{"formula": "orthorhombic Ge4 Sc1 Ta1", "sg": "F222", "case": "uniaxial [100] strain of -0.8%", "xc": "DFT-PBE", "cell length a [Å]": 5.120, "b lattice parameter [Å]": 8.839, "length of lattice vector c [Å]": 9.063, "density [g/cc]": 8.364, "mean NN distance [Å]": 2.696, "shortest bond length from Sc to its first coordination sphere [Å]": 2.708}
{"formula": "orthorhombic Se2 Te1 Zn3", "sg": "Imm2", "xc": "DFT (LDA)", "effective mass of electrons [mₑ]": 0.08}
{"formula": "Cu3Au-type MnPt3", "xc": "DFT-PBE", "density [g/cc]": 17.55, "mean NN distance [Å]": 2.777, "cell length a [Å]": 3.927, "avg. NN distance at the Pt site (12 neighbors) [Å]": 2.777, "lab value": "a = 3.9 Å (cP4)"}
{"formula": "B20 MnSi", "sg": "P213", "xc": "MACE-MPA-0 (machine-learned potential)", "average volume per atom [A^3/atom]": 12, "lab value": "volume 11.82 Å³/atom (diffraction)"}
{"formula": "trigonal C5 Si1", "sg": "P-3m1", "xc": "GFN1-xTB (tight binding)", "incompressibility [GPa]": 361}
{"formula": "trigonal Se1 Te3 V2", "sg": "P3m1", "case": "at the lattice parameters of Mo2SeTe3", "xc": "rev-vdW-DF2", "magnetization M [Bohr magnetons per atom]": 0.3}
{"formula": "tetragonal Mn2 Pd1 Zn1", "sg": "P4/mmm", "xc": "DFT-r2SCAN", "DOS near E_F (about ±0.4 eV) [states/eV per atom]": 0.569, "highest spin magnetic moment among all atomic sites [μB]": 3.886}
{"formula": "wurtzite indium(III) arsenide", "sg": "P6_3mc", "xc": "PET-MAD-S 1.6 (machine-learned potential)", "average volume per atom [A^3/atom]": 28, "lab value": "InAs (F-43m): volume 27.79 Å³/atom (diffraction)"}
{"formula": "alpha-magnesium metal", "case": "uniaxial [11-20] strain of +1.5%", "xc": "EAM (force field)", "softest optical mode frequency at q = 0 (negative if unstable) [1/cm]": 128.5}
{"formula": "cubic Co1 Cu2", "sg": "Fm-3m", "xc": "DFT-PBEsol", "softest optical mode frequency at q = 0 (negative if unstable) [1/cm]": 176.8}
{"formula": "monoclinic Fe1 Li1 S2", "sg": "C2/m", "case": "+3% biaxial strain parallel to (001), zero out-of-plane strain", "xc": "DFT-PBEsol", "remark": "doubtful", "DOS near E_F (about ±0.4 eV) [states/eV per atom]": 0.730, "energy relative to the unstrained structure [meV atom⁻¹]": 17.82}
{"formula": "wurtzite gallium(III) arsenide", "case": "uniaxial [11-20] strain of +3.6%", "xc": "PET-OMAD-S (machine-learned potential)", "remark": "without LO-TO splitting", "maximum zone-center phonon frequency (no LO-TO splitting) [1/cm]": 250, "lab value": "GaAs (P63mc): highest zone-centre phonon 267 cm⁻¹ (nanostructure, Raman scattering at room temperature)"}